DFT results

According to MACE-MPA-0 (machine-learned potential), tetragonal CuRhAl<sub>2</sub> [P4/mmm] has a volume of 13.3 Å³ per atom. According to r2SCAN meta-GGA, rhombohedral TiSiC<sub>2</sub> [R3m] has a formation energy of -0.23 eV per atom. At the SCAN level, trigonal ScAgS<sub>2</sub> [P3m1] shows an electron effective mass of 0.93 electron masses. At the mBJ level, sphalerite ZnTe shows a hole mass (harmonic mean over directions) of 0.304 m_e. Measurements on it find a hole mass of 0.6 m_e (zincblende). At the PET-OMAD-S (machine-learned potential) level, cubic ZrTi<sub>3</sub>Ni<sub>4</sub>Sn<sub>4</sub> [P-43m] shows a shear modulus (Hill average) of 69.19 GPa, a Young's modulus (Hill average) of 175.9 GPa, a highest zone-centre vibration of the computed cell of 264.8 cm⁻¹, an energy of mixing from TiNiSn and ZrNiSn in the F-43m structure of 12.67 meV/atom, a Poisson's ratio (Hill average) of 0.271 and a longitudinal speed of sound in a polycrystal of 5.403 km/s. Experimentally, Ti0.75Zr0.25NiSn (alloy, half-Heusler, F-43m) has a shear modulus of 70.2 GPa (isotropic polycrystal, printed as c44, RUS), a Young's modulus of 178.2 GPa (polycrystal, hot-pressed, RUS) and a Poisson's ratio of 0.268 (polycrystal, RUS). At the DFT-LDA level, Nowotny–Juza LiZnP (under 3 GPa pressure) shows a calculated band gap of 1.02 eV. In the lab, LiZnP (half-Heusler, F-43m) at ambient pressure shows a band gap of 2.04 eV. At the PET-OMAD-S (machine-learned potential) level, rock-salt CsCl [Fm-3m] shows a shear modulus (Hill average) of 6.56 GPa, a Young's modulus (Hill average) of 17.12 GPa, an energy relative to the CsCl type structure of -12.99 meV/atom, a Poisson's ratio (Hill average) of 0.304, a longitudinal speed of sound in a polycrystal of 2.612 km/s and a transverse speed of sound in a polycrystal of 1.385 km/s. Measurements on CsCl (CsCl structure, Pm-3m) find a Young's modulus of 25.17 GPa (polycrystal, 298 K, Voigt-Reuss-Hill average of single-crystal constants, from single-crystal elastic constants). Measurements on CsCl (CsCl type, Pm-3m) find a shear modulus of 10.03 GPa (298 K, Hill average from single-crystal constants, ultrasonic pulse), a longitudinal speed of sound of 2.809 km/s (298 K, Hill average from single-crystal constants, ultrasonic pulse) and a transverse speed of sound of 1.586 km/s (298 K, Hill average from single-crystal constants, ultrasonic pulse). Measurements on CsCl (Pm-3m) find a Poisson's ratio of 0.264 (isotropic value compiled from measured elastic data). According to DFT (PBE), tetragonal BaO<sub>2</sub> [I4/mmm] ((001) biaxial strain, ε = +1.2%) has a calculated band gap of 2.28 eV. At the DFT (PBEsol) level, hexagonal close-packed Zn (under 8 GPa pressure) shows a bulk modulus of 121 GPa. In experiments on Zn (hcp, P63/mmc) at ambient pressure, the bulk modulus is 59.8 GPa. According to PBEsol on HSE06 bands with spin–orbit coupling, rock salt SrS [Fm-3m] has an electron mobility at 300 K (mean over directions) of 55.69 cm²/(V s). According to HSEsol, tetragonal ordered Sc<sub>0.5</sub>Al<sub>0.5</sub>N [P-4m2] ((100) biaxial strain, ε = -0.75%) has a calculated smallest direct gap of 4.150 eV. At the DFT (PBEsol) level, cubic NbW<sub>7</sub> [Im-3m] shows a phonon-limited resistivity at 300 K of 4.3 μΩ cm.